Calculated properties

* BaIrAs (P213): r²SCAN electrical resistivity of a square nanowire 8 nm wide at 300 K (r2SCAN) 92.2 μΩ cm
* RbSbS2 (C2/c): r²SCAN V/N 33 A^3/atom [lab value: RbSbS2 (P1): volume 29.52 Å³/atom (diffraction)]
* monoclinic TaBiSrBaO6 (P21): HSE06 E_f -2.6 eV/atom
* trigonal BiBeSrH (P3m1): HSE06 theoretical minimum direct band gap 2.48 eV
* enargite Cu3AsS4: r²SCAN conduction-band effective mass 0.19 m₀
* hexagonal BaRb3SbTe (P-6m2): DD-RSH-CAM with spin-orbit coupling theoretical energy band gap 1.9 eV
* W9Al2Si (P42/mmc): r²SCAN V/N 15 A^3/atom
* orthorhombic Cu4KTe5 (Immm): r²SCAN wavenumber of the softest optical phonon -9 1/cm, highest Γ-point phonon frequency without LO–TO splitting 191 1/cm
* tetragonal Co2BaP2 (I4/mmm): r²SCAN+rVV10 volumetric mass density 5.98 g/cc, energy relative to competing phases -96 meV per atom, atomisation energy per atom 4.73 eV/atom, D(EF) 0.48 per eV per atom
* tetragonal Mo3Sc2Si3 (I4/m): r²SCAN+rVV10 E_f -0.6 eV/atom
* monoclinic Sc2GaO6B (P21/m), temperature: 300: Boltzmann equation in PET-MAD, on a structure that the potential relaxed and DFT didn't mean LTC at 300 K (phonon Boltzmann equation, machine-learned force field) 10.15 W/m·K, BTE-calculated κ_latt in the direction of easiest heat flow at 300 K (ML interatomic potential) 17.00 W/m·K, κL along the lowest-κ direction at 300 K (MLIP, BTE) 6.16 W/m·K, ratio of maximum to minimum directional lattice thermal conductivity at 300 K from the Boltzmann transport equation with a machine learning interatomic potential 2.76, average isotopically pure lattice thermal conductivity at 300 K (BTE, machine-learning potential) 10.23 W/m·K, average phonon broadening relative to mode frequency at 300 K from the BTE with a machine-learning force field 1.1 %
* cubic GaKRb2F6: HSE06 theoretical minimum direct band gap 8.59 eV